crystal	space group	case	functional	remark	result	expt.
rhombohedral HfCl (hafnium(I) chloride)	R-3m	-	PBE+D3(BJ)	-	ρ 8.298 g cm⁻³; average nearest-neighbor distance 2.605 Å; a 3.352 Å; c lattice constant 26.41 Å; mean distance between the hafnium site and the 3 closest atoms 2.605 Å	a = 3.37, c = 26.582 Å (Guinier X-ray powder diffraction)
trigonal Ga<sub>2</sub>AlSb<sub>3</sub>	P3m1	-	DFT (LDA)	-	mean atomic volume 27.9 Å^3/atom	-
kagome iron monogermanide	-	-	PW91	-	net magnetic moment μ 0.66 μB/atom	FeGe (cubic B20, P213): saturation moment per atom = 0.5 μB
rhombohedral PbZn<sub>2</sub>I<sub>6</sub>	R3m	-	PBE+D3(BJ)	-	formation energy per atom -0.79 eV/atom	-
Ge3Sn3N8	P-6	-	DFT (PBEsol)	doubtful	harmonic average of the effective mass of holes over crystal directions 1.782 m_e	-
WMo2ReS8	-	sheet, +2.4% biaxial strain in its plane	RPBE	-	DOS within ~0.2 eV of E<sub>F</sub> 0.294 states/eV per atom	-
trigonal InAl<sub>3</sub>N<sub>3</sub>As	P3m1	+3% equibiaxial strain in (0001)	DFT (PBE)	-	DOS within ~0.2 eV of E<sub>F</sub> 0.113 states/eV per atom	-
TlIn3N4	P3m1	-	SevenNet-0 (machine-learned potential)	-	elastic tensor component C<sub>44</sub> 37.27 GPa	-
Cs4InVP4	I222, #23	-	DFT (r2SCAN)	-	theoretical minimum direct band gap 0.575 eV	-
orthorhombic Cd<sub>2</sub>Hg<sub>2</sub>ZnSe<sub>5</sub>	Imm2	-	PET-OMat-S (machine-learned potential)	-	isotropic shear modulus μ (Hill approximation) 16.49 GPa; E<sub>VRH</sub> 44.06 GPa; Poisson's ratio (Hill) 0.336; longitudinal sound speed in the polycrystalline material 3.272 km s⁻¹; aggregate shear-wave velocity V<sub>S</sub> 1.626 km s⁻¹; θ<sub>D</sub> from elastic constants 177.0 K	-
cubic Sc<sub>3</sub>InN<sub>4</sub>	P-43m	(111) biaxial strain, ε<sub>∥</sub> = +1%, ε<sub>⊥</sub> = 0	rev-vdW-DF2	doubtful	harmonic average of the effective mass of holes over crystal directions 3.681 m_e	-
monoclinic Sr<sub>2</sub>LaTaAs<sub>4</sub>	C2/m	ε_[010] = +0.5%, uniaxial	DFT (PBE)	-	mean atomic volume 26.7 Å^3/atom	-